crystal; space group; system; functional; remark; volume per atom [Å³ per atom]; experiment
C1 Si3; C2/m; (001) biaxial strain, ε = -0.75%; r2SCAN; -; 14.8; -
Al1 In2 N3; P3m1; 10 GPa; HSE06; -; 13.0; -
Al5N2P3; R3m; -1.6% uniaxial strain along [11-20]; HISS; -; 15.8; -
Cd1 Hf1 N2; P3m1; -; SCAN+rVV10; -; 13.4; -
Hf3 Se5 Te1; R3; -; PET-OMat-S+D3(BJ) (machine-learned potential); -; 25.2; -
Bi1 Nb2 Ta3; Cmmm; -; SevenNet-l3i5 (machine-learned potential); doubtful: it relaxed to a cell whose proportions differ from the given one's by over 8%; 19.3; -
Cd2 S3 Se2 Zn3; Imm2; -; r2SCAN; -; 23.0; -
Ta3VO10; P1; -; r2SCAN; -; 11.5; -
Au1 C2 Hf4 Si1; P-6m2; -; HSE06; -; 16.0; -
Ca1 Cl1 I1; C2/m; uniaxially strained by +1.5% along [001]; HSE06+D3; -; 36.2; -
BeO; P42/mnm; +1% uniaxial strain along [001]; r2SCAN-L; -; 7.2; unstrained BeO (P42/mnm): volume = 6.97 Å³/atom (diffraction)
Au1 Li1 O2 Te2 Y2; P-4m2; -; r2SCAN; -; 19.8; -
Ge1 Li2 Se3; Imm2; (001) biaxial strain, ε = +2%; r2SCAN; -; 24.0; -
Li4 P2 Sr1; R-3m; -; r2SCAN; -; 17.8; -
ZnY2F8; C2/m; -; B3LYP; -; 13.7; -
Ba1 Y1 Zn1; P4/mmm; -; PBEsol; -; 31.2; -
BaLaSn2O6; Fm-3m; -; LDA; -; 13.9; -
Mg2 Te3 Zn1; P-3m1; -; PBEsol; -; 24.8; -
Al1 V4 Zn5; P1; -; HISS; -; 13.8; -
Mn3 Nb2 V1; P4/mmm; (110) biaxial strain, ε = +3%; SOGGA; -; 13.4; -
Sr8Co3Ru; Pm-3m; -; HSE06; doubtful; 38.1; -
Ba1 O4 Zn3; Cmmm; -; PBEsol; -; 15.3; -
cubic CaSiO3 perovskite; Pm-3m; -; rigid-ion Morse (force field); -; 9.7; CaSiO3 (P-1): volume = 12.18 Å³/atom (diffraction)
Br6 Ca1 Cs1 Sb1; P312; -; MS-PBEl; -; 45.8; -
normal spinel Mg2TiO4; Fd-3m; -; r2SCAN; -; 10.5; -
ordered Mn2Ga0.5Al0.5; Cmmm; (001) biaxial strain, ε = -3.6%; PET-OMat-S (machine-learned potential); -; 11.1; -
Cd2 Pb3 S2 Se3; R3m; -; LC-ωPBE; -; 24.9; -
La2 O6 Pb1 Sn1; R-3; -; r2SCAN; -; 16.0; -
Hf1 Mg3 N6 Ti1 Zr1; C2; -; r2SCAN; -; 10.8; -
marcasite-type ruthenium dinitride; -; 3 GPa; PET-OMAD-S (machine-learned potential); -; 8.7; -
Rh1 Sn1; P6_3/mmc; -; LDA; -; 18.3; Rh1 Sn1 (P213): volume = 16.92 Å³/atom (diffraction)
Hf1 S3 Se7 Sn4; P3m1; -; PET-OMat-S+D3(BJ) (machine-learned potential); -; 24.5; -